tetragonal Zr₂GeSiS₂ (#115), (001)-plane biaxial strain: -0.8% | PET-OMat-S (machine-learned potential) | lowest Γ-point phonon frequency excluding acoustic modes (imaginary reported as negative) 131.3 1/cm
Zn2SSe (P-4m2) | GW (G0W0 from PBE) | calculated minimum vertical band gap 2.791 eV
cubic ZrS₂ (#227) | HSE06@PBE | calculated E_gap 1.32 eV; vs measured: ZrS2 (P-3m1): band gap = 1.7 eV
rhombohedral NaInS₂ (#166), (0001)-plane biaxial strain: +2% | DFT (LDA) | mean atomic volume 20.4 Å^3/atom; vs measured: unstrained NaInS2 (R-3m): volume = 20.76 Å³/atom (diffraction)
orthorhombic Na₂TaNbO₆ (#25), pressure: 9 GPa | HSE06@PBE | calculated minimum vertical band gap 4.113 eV
trigonal NbWMo (#156) | DFT-PBEsol | mean atomic volume 16.0 Å^3/atom
rhombohedral HgSnCO (#160), shear strain of +5.4% between the [11̄00] and [0001] directions | DFT-PBE | E_strained − E_unstrained 4.671 meV atom⁻¹ | τ 1.441 GPa
R-phase BiFeO₃, (0001)-plane biaxial strain: -1.5% | DFT-HSE06 | magnetic moment per atom 0.00 μB/atom; vs measured: BiFeO3 (perovskite): saturation moment per atom = 0.01 μB (in a saturating field, 5 K, weak ferromagnetism of canted antiferromagnet, epitaxial film, SQUID magnetometry)
rock-salt LiCl | SevenNet-0 (machine-learned potential) | Voigt–Reuss–Hill shear modulus 22.30 GPa | Hill-averaged Young's modulus 56.82 GPa | single-crystal elastic constant C11 66.36 GPa | single-crystal elastic constant C12 29.70 GPa | single-crystal elastic constant C44 25.42 GPa | Poisson's ratio (Voigt–Reuss–Hill average) 0.274; vs measured: shear modulus = 19.23 GPa (NaCl structure, polycrystal, 298 K, Voigt-Reuss-Hill average of single-crystal constants, from single-crystal elastic constants), Young's modulus = 47.97 GPa (NaCl structure, polycrystal, 298 K, Voigt-Reuss-Hill average of single-crystal constants, from single-crystal elastic constants), C11 = 49.27 GPa (single crystal, 300 K), C12 = 22.8 GPa (rock-salt, single crystal, 298 K), C44 = 24.9 GPa (rock salt, single crystal), Poisson's ratio = 0.217 (rock salt, 300 K, Hill average of measured single-crystal constants, ultrasonic pulse)
tetragonal RhPd (#123), -3.6% uniaxial deformation along [110] | MACE-MPA-0 (machine-learned potential) (remark: without LO-TO splitting) | top zone-centre optical mode 191 1/cm
rock-salt NaF (#225), (111)-plane biaxial strain: +2% | DFT-PBE | static dielectric constant ε_0 5.9; vs measured: unstrained NaF (Fm-3m): static permittivity = 5.05 (tabulated)
trigonal TiSi₃O₈ (#156) | SevenNet-l3i5+D3(BJ) (machine-learned potential) | mean atomic volume 18.9 Å^3/atom
HfPtS2Te2, sheet | DFT-PBEsol | length of lattice vector a 3.734 Å | unit-cell edge length b 6.122 Å | avg. NN distance r_NN 2.514 Å | separation of the outermost nuclei along the surface normal 3.337 Å | distance from Te to its farthest first-shell neighbor 2.872 Å
Ni2Cd6Zn5 (I-43m) | DFT-PBE | length of lattice vector a 9.604 Å
monoclinic HfZr₂TiN₄ (#8) | SevenNet-l3i5 (machine-learned potential) | E_form -1.65 eV atom⁻¹
FeCoPtNi (Pmmm), +1.6% biaxial strain in the (010) plane, other dimensions held | PET-OMat-S (machine-learned potential) | E_strained − E_unstrained 8.016 meV atom⁻¹ | average in-plane stress (tensile positive) 6.250 GPa
cubic PtCd₂ (#225) | DFT-PBE | single-crystal elastic constant C44 16.54 GPa
tetragonal Cd₂SeS (#115), (001)-plane biaxial strain: -0.75% | DFT-PBE | (001) out-of-plane strain 1.050 %
Sc3InN4 (R-3m), -1.5% uniaxial strain along [0001] | PET-OMAD-S+D3(BJ) (machine-learned potential) | E_strained − E_unstrained 2.740 meV atom⁻¹ | uniaxial stress (tension positive) -5.127 GPa
orthorhombic TaNbAsP (#44), +3% uniaxial deformation along [100] | LAK (remark: doubtful: the k-mesh, or the interpolation on it, may be too coarse) | density of states N(E) averaged over approximately E_F ± 0.2 eV 0.139 states/eV per atom
orthorhombic Cd₂HgTe₃ (#21) | Stillinger-Weber (force field) | mean atomic volume 33.9 Å^3/atom
trigonal SiGe (#156) | DFT-PBEsol | bulk modulus B 82 GPa
ErV2SiC (Cmcm) | DFT-PBE | length of lattice vector a 3.613 Å | unit-cell edge length b 11.15 Å | c 7.430 Å
monoclinic Ge₂Bi₂STe₄ (#8) | DFT-PBE | mass per unit volume 6.298 g cm⁻³ | avg. NN distance r_NN 2.783 Å | length of lattice vector a 13.49 Å | unit-cell edge length b 6.170 Å | c 9.697 Å | β (conventional cell) 133.7 degrees